Calculated properties

According to PET-OMAD-S (machine-learned potential), Pd₄Si₃Ge [Pm, monoclinic] has an E_f of -0.59 eV per atom.
At the LDA level, CsCl-type MgAu (remark: doubtful: it includes the strain energy of another functional's geometry) shows an E_f of -0.63 eV per atom.
At the PET-OMat-S+D3(BJ) (machine-learned potential) level, PbHgTe2 [R3m] shows an E_f of -0.05 eV per atom.
At the PBEsol level, Ni₃Sn₄ [C2/m, monoclinic] shows an E_f of -0.30 eV per atom. In the lab, it shows a formation enthalpy of -168 kJ/mol.
According to r2SCAN, AlInGaSb3 [P1] has an E_f of -0.23 eV per atom.
At the AM05 level, CsAlH₄ [Pnma, orthorhombic] (remark: doubtful: it includes the strain energy of another functional's geometry) shows an E_f of -0.16 eV per atom. Measurements on CsAlH4 (phase not stated) find a formation enthalpy of -165 kJ/mol, or -0.285 eV/atom (298 K).
At the r2SCAN level, Sn₄S₅Se₂Te [Cm, monoclinic] (remark: doubtful: it includes the strain energy of another functional's geometry) shows an E_f of -0.41 eV per atom.
At the SCAN level, Li4SrN2 [I41/amd] (remark: doubtful: it includes the strain energy of another functional's geometry) shows an E_f of -0.58 eV per atom.
According to AM05, MnNiTe₂ [R-3m, rhombohedral] (remark: doubtful: it includes the strain energy of another functional's geometry) has an E_f of 0.17 eV per atom.
At the LDA level, MoPb₂ [P6₂22, hexagonal] (remark: doubtful: it includes the strain energy of another functional's geometry) shows an E_f of 0.65 eV per atom.
According to PET-OMAD-S (machine-learned potential), AlCu [P-6m2] has an E_f of -0.13 eV per atom. Measurements on AlCu (η2, C2/m) find a formation enthalpy of -39.9 kJ/mol.
At the LDA level, NaGaBr₄ [Cmcm, orthorhombic] (remark: doubtful: it includes the strain energy of another functional's geometry) shows an E_f of -1.32 eV per atom.